Calculated properties

crystal, space group, system, method, V/N [Å^3/atom], lab value
SiO2, No. 5, -, BLYP+D3(BJ), 16.9, SiO2 (P3121): volume 12.62 Å³/atom (diffraction)
Co3NiSi8, No. 12, uniaxial strain ∥ [001]: -2.4%, PET-MAD-S 1.6 (machine-learned potential), 12.4, -
delta-NbN, -, -, LDA, 10.2, volume 10.52 Å³/atom (diffraction)
GaInAsSb, No. 156, -, MACE-MPA-0 (machine-learned potential), 29.8, -
trigonal Se, -, -, PET-OMat-S+D3(BJ) (machine-learned potential), 25.3, volume 27.10 Å³/atom (diffraction)
2H-LiNbS2, -, -, vdW-DF, 16.7, volume 15.49 Å³/atom (diffraction)
TiSSe, No. 156, -, PBE+D3(BJ), 19.3, -
Pb2SnGeS6, No. 38, -, PBEsol, 27.5, -
Ni3In2Bi2, No. 12, +3% isotropic strain within the (100) plane, optB88-vdW, 21.3, -
L1₁-ordered PtCu, -, -, PBE, 14.1, -
Cd7ZnS8, P3m1, +0.8% biaxial strain in the (11-20) plane, Stillinger-Weber (force field), 24.4, -
CuInSnO4, Pmc21, -, SevenNet-l3i5 (machine-learned potential), 13.1, -